First-principles data

DFT-PBEsol predicts that Sn2Ge3SiN8 in C2/m (+0.8% uniaxial strain along [100]) has an average volume per atom of 10.8 A^3/atom.
rVV10 gives CuF₂ in Pbca (+0.5% uniaxial strain along [100]) an average volume per atom of 11.4 A^3/atom. When unstrained CuF2 (P21/c) is measured, the volume is 11.45 Å³/atom (diffraction).
DFT-PBE predicts that Li3La in Fm-3m has an average volume per atom of 26.0 A^3/atom.
DFT-PBE gives Cr₂PdB in I4̄ an average volume per atom of 11.1 A^3/atom.
DFT-PBE gives GeSi₅ in Imm2 an average volume per atom of 20.9 A^3/atom.
PET-OMat-S (machine-learned potential) gives SnSiGe2 in P3m1 an average volume per atom of 25.9 A^3/atom.
revPBE predicts that ordered W₀.₅Mo₀.₅O₃ in P4/mmm has an average volume per atom of 14.1 A^3/atom.
WC gives CoH in Fm3̄m an average volume per atom of 6.2 A^3/atom.
MACE-MPA-0 (machine-learned potential) gives ordered Ge₀.₂₅Si₀.₇₅ in C2 (-3% biaxial strain in the (001) plane) an average volume per atom of 21.5 A^3/atom.
DFT-PBEsol gives Ti₃Ni₃Al₂ in Pm (-1% biaxial strain in the (001) plane) an average volume per atom of 13.2 A^3/atom.
MACE-MPA-0 (machine-learned potential) predicts that LaGdO₂S in P3m1 has an average volume per atom of 18.6 A^3/atom.
DFT-PBEsol gives ordered Sn₀.₅Ge₀.₅ in R3m (+3% biaxial strain in the (0001) plane) an average volume per atom of 30.0 A^3/atom.